cubic ordered GaSb0.75As0.25 in P-43m, [001] axis strained uniaxially by -1%; PBE+D3(BJ); DOS near E_F (about ±0.2 eV): 0.020 states/eV per atom
monoclinic ordered Mg0.5Zn0.5I2 in P2/m; PBE+D3(BJ); I-site bond length averaged over the 3 nearest neighbours: 2.876 Å
SrTl in Pm-3m; PBE+D3; volume per atom: 34.1 A^3/atom [observed: volume 32.92 Å³/atom (diffraction)]
tetragonal B3SbP4 in P-4m2; r2SCAN; theoretical E_g: 0.00 eV
A15 trimolybdenum silicide in Pm-3n, (110) in-plane biaxial strain of -2%; CHGNet 0.3.0 (machine-learned potential); volume per atom: 14.8 A^3/atom [observed: unstrained Mo3Si (Pm-3n): volume 14.58 Å³/atom (diffraction)]
trigonal MoSSe in P-3m1, [0001] axis strained uniaxially by +1.5%; PBE0; theoretical minimum direct band gap: 2.915 eV
orthorhombic VIn2PO8 in Amm2, (001) in-plane biaxial strain of +1.2%; rev-vdW-DF2 (remark: doubtful); m_h* (harmonic average over directions): 1.654 m_0
NaReO4 in I41/a, on the lattice of AgReO4; r2SCAN; elastic stiffness constant C13: 23.01 GPa; elastic stiffness constant C33: 54.89 GPa; elastic stiffness constant C44: 14.96 GPa; ν_VRH: 0.287; speed of sound (longitudinal, polycrystalline): 3.060 km s⁻¹; polycrystalline shear wave velocity: 1.671 km s⁻¹
trigonal NbW3S4Te4 in P3m1, (0001) in-plane biaxial strain of -1.2%; r2SCAN+D3(BJ); total energy per atom referenced to zero strain: 4.489 meV per atom; average of the two in-plane principal stresses (tension taken as positive): -2.631 GPa
MnFeNi6 in P4/mmm, +1.6% uniaxial strain along [001], other dimensions held; MEAM (force field); total energy per atom referenced to zero strain: 2.299 meV per atom; longitudinal stress in uniaxial tension (+) or compression (−): 4.028 GPa
hexagonal Co3NaGe2 in P6/mmm; PBE; magnetic moment: 0.35 μB/atom
Ni in Fm-3m; rSCAN; electronic density of states at the Fermi level N(E_F): 1.246 states/eV per atom; ⟨v_F⟩: 3.609 10⁵ m/s; DOS spin polarization near E_F: -76.59 %; maximum spin magnetic moment on a single atom: 0.715 μB [observed: ordered moment 0.6 μB (for Ni, reduced to saturation at 0 K)]